DFT results

W2Ta in No. 65; HSE; calculated bandgap energy: 0.00 eV
Au4Rh3Pt2 in No. 42; r²SCAN; magnetic moment: 0.39 μB per atom
Co4Fe in No. 87; HISS (remark: doubtful: it relaxed to a cell whose proportions differ from the given one's by over 8%); magnetic moment: 2.29 μB per atom; vs measured: Fe0.2Co0.8 (alloy): saturation moment per atom = 1.95 μB
ordered Ba0.5Ca0.5Eu2 in No. 123; GGA-PBEsol; min. optical phonon freq. at Γ (imag. as negative): 29.91 cm⁻¹
CaGa3Al in I4mm; r²SCAN-L; density of states within about 0.2 eV of the Fermi energy: 0.183 states/eV per atom
La2CaAl in P4mm; HSE; E_f: -0.14 eV/atom
Lu3Ni2Au in P4/mmm; LDA; density of states within about 0.2 eV of the Fermi energy: 0.644 states/eV per atom
ordered CaS0.5Se0.5 in No. 166; r²SCAN; min. optical phonon freq. at Γ (imag. as negative): 150.3 cm⁻¹; direction-averaged lattice contribution to the thermal conductivity at 300 K: 10.24 W/m-K; κ_lat ⊥ c at 300 K: 10.38 W/m-K; c-axis κ_lat at 300 K: 9.948 W/m-K; average κL at 300 K (isotopically pure): 10.89 W/m-K
Ti2NbWN2 in P4mm; r²SCAN; mass density: 8.998 g/cm³; mean nearest-neighbor separation: 2.154 Å; cell length a: 3.068 Å; unit-cell parameter c: 7.853 Å; mean bond length between the Nb site and its 5 nearest neighbours: 2.199 Å
KHS in P21/m; r²SCAN; mass density: 1.726 g/cm³; mean nearest-neighbor separation: 1.874 Å; cell length a: 4.351 Å; lattice constant b: 4.931 Å; unit-cell parameter c: 6.588 Å; angle between the a and c axes of the conventional cell: 100.8 degrees; vs measured: a = 4.306, b = 4.91, c = 6.538 Å (4 K, neutron powder diffraction, on the paper's own axes); KHS (B22, R-3m): density = 1.71 g/cm³
TaVSi2As2 in P4mm; GGA-PBEsol; min. optical phonon freq. at Γ (imag. as negative): 108.1 cm⁻¹
B3N2Sb in P-4m2; PET-MAD-S 1.6 (machine-learned potential); min. optical phonon freq. at Γ (imag. as negative): -218.1 cm⁻¹
YMg3 in No. 139; r²SCAN; cell length a: 5.066 Å; unit-cell parameter c: 15.52 Å; mass density: 2.698 g/cm³; mean nearest-neighbor separation: 3.164 Å
SnCrO4 in No. 198; CHGNet 0.3.0 (machine-learned potential); min. optical phonon freq. at Γ (imag. as negative): 29.32 cm⁻¹
KLa2NbO6 in C2/m, -1.5% biaxial strain in the (010) plane; GW (G0W0 from HSE06); calculated smallest direct gap: 5.905 eV
SnGaAlMgAs4 in No. 82; HSE; calculated bandgap energy: 1.50 eV
InAl5As4Sb2 in P3m1; HSE; calculated bandgap energy: 0.25 eV
PtAu3 in C2/m, -2.4% biaxial strain in the (001) plane; r²SCAN; largest Pt–ligand distance in the first coordination shell: 2.929 Å; out-of-plane strain normal to (001): 4.199 %
IrNaTe2 in No. 194, biaxially strained by -1.5% in the (0001) plane; PET-OMat-S (machine-learned potential) (remark: without LO-TO splitting); highest Γ-point phonon frequency: 179 cm⁻¹
YLuVAsO8 in I-4m2; mBEEF; electron effective mass: 2.36 mₑ
Ga4InAlP2Sb4 in No. 8; PET-OMat-S (machine-learned potential); E_f: -0.14 eV/atom
W3Mo2Ta in No. 123; GGA-PBEsol; density of states within about 0.2 eV of the Fermi energy: 0.455 states/eV per atom; GH: 130.6 GPa; E_VRH: 340.6 GPa; elastic tensor component C11: 494.6 GPa; elastic tensor component C12: 198.1 GPa; elastic tensor component C13: 182.7 GPa
2H-gallium(III) phosphide, under 0.5 GPa; r²SCAN; cell length a: 3.835 Å; unit-cell parameter c: 6.326 Å; mass density: 4.151 g/cm³; mean nearest-neighbor separation: 2.354 Å; d_min(Ga–first shell): 2.354 Å; largest Ga–ligand distance in the first coordination shell: 2.364 Å; vs measured: GaP (P63mc): a = 3.839, c = 6.34 Å (nanostructure, powder X-ray diffraction); GaP (cubic, F-43m) at ambient pressure: density = 4.138 g/cm³ (300 K)
AgHfSc2 in No. 123; MACE-MPA-0 (machine-learned potential); E_f: -0.14 eV/atom
Ta2Zr in No. 227; HSE; density of states within about 0.2 eV of the Fermi energy: 1.908 states/eV per atom
Zn2BeO3 in No. 36; PET-OMat-S (machine-learned potential); direction-averaged lattice contribution to the thermal conductivity at 300 K: 16.69 W/m-K; average κL at 300 K (isotopically pure): 17.87 W/m-K
SnHgS in No. 11; WC; V/N: 24.7 Å^3/atom
Pt2Se3Te in P3m1, at 2 GPa; LDA; V/N: 19.6 Å^3/atom
ZrAl2BaO6 in No. 164, constrained to the PbAl2ZrO6 lattice; B1WC; calculated smallest direct gap: 3.764 eV
In2BaO4 in No. 141; r²SCAN (remark: without LO-TO splitting); highest Γ-point phonon frequency: 598 cm⁻¹
CPb3 in P3m1; HISS; density of states within about 0.4 eV of the Fermi energy: 0.309 states/eV per atom
Pb2CaTeO6 in No. 12; HSE; E_f: -1.53 eV/atom